Calculated properties

At the PET-OMat-S (machine-learned potential) level, Co2Ni2Mn (R-3m) shows an elastic stiffness constant C44 of 85.07 GPa, a Poisson's ratio from the Hill-averaged bulk and shear moduli of 0.202, a polycrystalline longitudinal elastic wave velocity vl of 5.440 km/s, a polycrystalline shear wave velocity of 3.324 km/s and an elastic-constant Debye temperature TD of 493.6 K. At the DFT (LDA) level, ZnHgTe2 (R3m, no. 160) (remark: doubtful) shows an elastic stiffness constant C44 of 16.78 GPa, a Poisson's ratio from the Hill-averaged bulk and shear moduli of 0.337, a polycrystalline longitudinal elastic wave velocity vl of 3.209 km/s, a polycrystalline shear wave velocity of 1.591 km/s and an elastic-constant Debye temperature TD of 170.6 K. According to MACE-MPA-0 (machine-learned potential), Pd3Au3Al2 (R-3m) has an elastic stiffness constant C44 of 24.99 GPa. According to DFT-PBE, Ge2SSe (R-3m, no. 166) has an elastic stiffness constant C44 of 62.50 GPa, a Poisson's ratio from the Hill-averaged bulk and shear moduli of 0.192, a polycrystalline longitudinal elastic wave velocity vl of 4.995 km/s, a polycrystalline shear wave velocity of 3.084 km/s and an elastic-constant Debye temperature TD of 364.1 K. At the MACE-MPA-0 (machine-learned potential) level, Ni2CoFe2 (I4mm, no. 107) shows an elastic stiffness constant C44 of 119.4 GPa. At the PET-OMat-S (machine-learned potential) level, Zn2CdHgO4 (P3m1, no. 156) shows an elastic stiffness constant C44 of 19.36 GPa, a Poisson's ratio from the Hill-averaged bulk and shear moduli of 0.382, a polycrystalline longitudinal elastic wave velocity vl of 4.307 km/s, a polycrystalline shear wave velocity of 1.882 km/s and an elastic-constant Debye temperature TD of 257.4 K. According to MACE-MPA-0+D3(BJ) (machine-learned potential), Mo2W2S7Se (P3m1, no. 156) has an elastic stiffness constant C44 of 11.72 GPa and a Poisson's ratio from the Hill-averaged bulk and shear moduli of 0.255. According to PET-MAD-S 1.6 (machine-learned potential), SnKPBr2 (P-6m2, no. 187) has an elastic stiffness constant C44 of 14.10 GPa, a Poisson's ratio from the Hill-averaged bulk and shear moduli of 0.290, a polycrystalline longitudinal elastic wave velocity vl of 3.603 km/s, a polycrystalline shear wave velocity of 1.959 km/s and an elastic-constant Debye temperature TD of 205.5 K. According to MACE-MPA-0+D3(BJ) (machine-learned potential), TiBaO2S (P4/mmm, no. 123) has an elastic stiffness constant C44 of 54.10 GPa, a Poisson's ratio from the Hill-averaged bulk and shear moduli of 0.266, a polycrystalline longitudinal elastic wave velocity vl of 6.392 km/s, a polycrystalline shear wave velocity of 3.610 km/s and an elastic-constant Debye temperature TD of 474.5 K. At the DFT-r2SCAN level, Ni7Pd (Fm-3m) shows an elastic stiffness constant C44 of 128.6 GPa, a largest local spin magnetic moment μ_spin of 0.870 μB, a Poisson's ratio from the Hill-averaged bulk and shear moduli of 0.289, a polycrystalline longitudinal elastic wave velocity vl of 5.844 km/s, a polycrystalline shear wave velocity of 3.183 km/s and an elastic-constant Debye temperature TD of 472.7 K. At the PET-MAD-S 1.6 (machine-learned potential) level, InGa2Sb3 (P3m1, no. 156) shows an elastic stiffness constant C44 of 22.21 GPa, a Poisson's ratio from the Hill-averaged bulk and shear moduli of 0.266, an empirically estimated Vickers hardness of 3.767 GPa, a polycrystalline longitudinal elastic wave velocity vl of 3.758 km/s, a polycrystalline shear wave velocity of 2.122 km/s and an elastic-constant Debye temperature TD of 223.8 K. According to SevenNet-l3i5 (machine-learned potential), ZnPtY2 (P4/mmm, no. 123) has an elastic stiffness constant C44 of 24.15 GPa, a Poisson's ratio from the Hill-averaged bulk and shear moduli of 0.376, a polycrystalline longitudinal elastic wave velocity vl of 3.719 km/s, a polycrystalline shear wave velocity of 1.656 km/s and an elastic-constant Debye temperature TD of 197.3 K. At the PET-OMat-S (machine-learned potential) level, InCo6ScN2 (P4/mmm, no. 123) shows an elastic stiffness constant C44 of 75.64 GPa. At the MACE-MPA-0 (machine-learned potential) level, SnPbLa2O6 (R-3, no. 148) shows an elastic stiffness constant C44 of 33.26 GPa, a Poisson's ratio from the Hill-averaged bulk and shear moduli of 0.304, a polycrystalline longitudinal elastic wave velocity vl of 4.391 km/s, a polycrystalline shear wave velocity of 2.332 km/s and an elastic-constant Debye temperature TD of 303.5 K. According to SevenNet-0 (machine-learned potential), Sc3C2Br (P-3m1, no. 164) has an elastic stiffness constant C44 of 25.57 GPa, a Poisson's ratio from the Hill-averaged bulk and shear moduli of 0.294, a polycrystalline longitudinal elastic wave velocity vl of 6.184 km/s, a polycrystalline shear wave velocity of 3.339 km/s and an elastic-constant Debye temperature TD of 443.4 K. At the MACE-MPA-0 (machine-learned potential) level, GaAlCu2O4 (P-3m1, no. 164) shows an elastic stiffness constant C44 of 35.17 GPa. At the MACE-MPA-0 (machine-learned potential) level, W2HfN3 (I4/mmm, no. 139) shows an elastic stiffness constant C44 of 42.18 GPa, a Poisson's ratio from the Hill-averaged bulk and shear moduli of 0.373, a polycrystalline longitudinal elastic wave velocity vl of 5.574 km/s, a polycrystalline shear wave velocity of 2.507 km/s and an elastic-constant Debye temperature TD of 377.6 K. According to PBE+D3(BJ), GaInSb2 (P3m1, no. 156) (remark: doubtful) has an elastic stiffness constant C44 of 18.58 GPa, a Poisson's ratio from the Hill-averaged bulk and shear moduli of 0.288, an empirically estimated Vickers hardness of 3.277 GPa, a polycrystalline longitudinal elastic wave velocity vl of 3.639 km/s, a polycrystalline shear wave velocity of 1.985 km/s and an elastic-constant Debye temperature TD of 207.1 K. According to SevenNet-0 (machine-learned potential), Cd2SSe (R3m, no. 160) has an elastic stiffness constant C44 of 12.48 GPa. According to PET-OMat-S (machine-learned potential), In3Y2N5 (I4/mmm, no. 139) has an elastic stiffness constant C44 of 110.4 GPa, a Poisson's ratio from the Hill-averaged bulk and shear moduli of 0.235, a polycrystalline longitudinal elastic wave velocity vl of 6.252 km/s, a polycrystalline shear wave velocity of 3.680 km/s and an elastic-constant Debye temperature TD of 506.3 K. According to PET-MAD-S 1.6+D3(BJ) (machine-learned potential), In2SeS (R3m, no. 160) has an elastic stiffness constant C44 of 10.15 GPa and a Poisson's ratio from the Hill-averaged bulk and shear moduli of 0.275. According to PET-OMat-S (machine-learned potential), InGaAsSb (R3m, no. 160) has an elastic stiffness constant C44 of 22.87 GPa. At the SevenNet-l3i5 (machine-learned potential) level, Al4CoRhFe2 (P4/mmm, no. 123) shows an elastic stiffness constant C44 of 120.2 GPa. According to GFN1-xTB (tight binding), AlIn3N4 (P3m1, no. 156) has an elastic stiffness constant C44 of 24.60 GPa, a Poisson's ratio from the Hill-averaged bulk and shear moduli of 0.333, an empirically estimated Vickers hardness of 4.548 GPa, a polycrystalline longitudinal elastic wave velocity vl of 4.680 km/s, a polycrystalline shear wave velocity of 2.339 km/s and an elastic-constant Debye temperature TD of 309.3 K. At the SevenNet-l3i5 (machine-learned potential) level, Co2Cu3Al3 (P-6m2) shows an elastic stiffness constant C44 of 34.10 GPa. At the PET-OMat-S (machine-learned potential) level, NbBPb2 (R3m) (remark: doubtful: it relaxed to a cell whose proportions differ from the given one's by over 8%) shows an elastic stiffness constant C44 of 0.33 GPa and a Poisson's ratio from the Hill-averaged bulk and shear moduli of 0.291. According to MACE-MPA-0 (machine-learned potential), HfVN2 (P4/mmm) has an elastic stiffness constant C44 of 82.78 GPa, a Poisson's ratio from the Hill-averaged bulk and shear moduli of 0.307, a polycrystalline longitudinal elastic wave velocity vl of 6.107 km/s, a polycrystalline shear wave velocity of 3.224 km/s and an elastic-constant Debye temperature TD of 490.3 K. According to DFT (LDA), rock-salt titanium monocarbide has an elastic stiffness constant C44 of 183.8 GPa, a Poisson's ratio from the Hill-averaged bulk and shear moduli of 0.218, a polycrystalline longitudinal elastic wave velocity vl of 10.43 km/s, a polycrystalline shear wave velocity of 6.258 km/s and an elastic-constant Debye temperature TD of 968.4 K. When TiC (Fm-3m) is measured, the C44 is 175 GPa (NaCl structure), the Poisson's ratio is 0.19, the longitudinal speed of sound is 10.03 km/s (298 K), the transverse speed of sound is 6.1 km/s (ceramic, 96% dense, pulse-echo ultrasonic) and the Debye temperature is 940 K (from elastic constants, per gram-atom of alloy). At the PET-OMat-S (machine-learned potential) level, Sn2AgPt (P-3m1, no. 164) shows an elastic stiffness constant C44 of 26.82 GPa, a Poisson's ratio from the Hill-averaged bulk and shear moduli of 0.370, a polycrystalline longitudinal elastic wave velocity vl of 3.063 km/s, a polycrystalline shear wave velocity of 1.391 km/s and an elastic-constant Debye temperature TD of 165.0 K. At the GFN1-xTB (tight binding) level, GeSi5 (P3m1, no. 156) shows an elastic stiffness constant C44 of 39.33 GPa. According to SevenNet-0 (machine-learned potential), MnFePt (P3m1) has an elastic stiffness constant C44 of 53.61 GPa, a Poisson's ratio from the Hill-averaged bulk and shear moduli of 0.346, a polycrystalline longitudinal elastic wave velocity vl of 5.224 km/s, a polycrystalline shear wave velocity of 2.534 km/s and an elastic-constant Debye temperature TD of 364.0 K. According to PET-OMat-S (machine-learned potential), CuTa (R-3m, no. 166) has an elastic stiffness constant C44 of 50.49 GPa.